Calculated properties

Compound  Space group  Case  experiment  Method  Result
orthorhombic tridymite (SiO<sub>2</sub>)  C222<sub>1</sub>  uniaxial [010] strain of +1.5%  unstrained SiO2 (C2221): volume = 15.08 Å³/atom (diffraction)  SevenNet-0+D3(BJ) (machine-learned potential)  atomic volume 14.8 Å^3/atom
Sr<sub>4</sub>AlVO<sub>8</sub>  C2/m  -  -  r²SCAN  E<sub>f</sub> -3.10 eV/atom
TiW  Cmmm  under uniaxial strain of +3.6% in the [001] direction, other dimensions fixed  -  r²SCAN  average DOS within approximately ±0.2 eV of the Fermi level 1.391 states/eV per atom; average band velocity magnitude at E<sub>F</sub> 3.880 10⁵ m/s
orthorhombic GeSe  -  uniaxial [001] strain of +1.5%  unstrained GeSe (Pnma): volume = 22.57 Å³/atom (diffraction)  r2SCAN+rVV10  atomic volume 23.9 Å^3/atom
cubic perovskite SrCoO<sub>3</sub>  Pm-3m  -  volume = 11.23 Å³/atom (diffraction)  SevenNet-l3i5 (machine-learned potential)  atomic volume 11.6 Å^3/atom
SnS<sub>2</sub>  -  isolated sheet, at the lattice parameters of WS<sub>2</sub>  -  GGA-PBE  average DOS within approximately ±0.2 eV of the Fermi level 0.540 states/eV per atom
W2GeSi3  I41md  +2% uniaxial strain along [001]  -  DFT-LDA  average DOS within approximately ±0.4 eV of the Fermi level 0.183 states/eV per atom; strain energy E<sub>s</sub> 7.688 meV per atom; axial stress under uniaxial loading (tensile positive) 8.800 GPa
GeSi<sub>2</sub>O<sub>6</sub>  C2  under uniaxial strain of +3% in the [100] direction, other dimensions fixed  -  DFT-LDA  theoretical VBM–CBM gap 4.30 eV
CuPt-ordered InGaP<sub>2</sub>  -  P = 3 GPa  -  GGA-PBEsol  volume strain ε<sub>V</sub> -3.689 %
HfCo2  Fd-3m  -  formation enthalpy = -0.4084 eV/atom (298 K, direct synthesis calorimetry)  PET-OMat-S (machine-learned potential)  E<sub>f</sub> -0.38 eV/atom
SiSn  P6<sub>3</sub>mc  -  -  optB88-vdW  modulus of rigidity (Hill average) 36.33 GPa; VRH Young's modulus 89.42 GPa; elastic tensor component C<sub>11</sub> 109.7 GPa; elastic tensor component C<sub>12</sub> 33.37 GPa; elastic tensor component C<sub>13</sub> 21.53 GPa; elastic tensor component C<sub>33</sub> 126.1 GPa
HfTiSnSiO<sub>8</sub>  I-4m2  P = 8 GPa  -  HSE  theoretical minimum direct band gap 4.675 eV
BaSrTi2O6  P4/mmm  -1.5% biaxial strain in the (110) plane  -  r²SCAN  (110) out-of-plane strain 0.898 %
KLaSn2O6  P4/mmm  -  -  GGA-PBEsol  atomic volume 13.4 Å^3/atom
B2 RuAl  Pm-3m  biaxially strained by +1.2% in the (001) plane  -  DFT-LDA  average DOS within approximately ±0.2 eV of the Fermi level 0.795 states/eV per atom; average band velocity magnitude at E<sub>F</sub> 5.551 10⁵ m/s
SnSiGe<sub>2</sub>  P-4m2  uniaxial [001] strain of +3.6%  -  PET-MAD-S 1.6 (machine-learned potential)  strain energy E<sub>s</sub> 7.251 meV per atom; axial stress under uniaxial loading (tensile positive) 2.646 GPa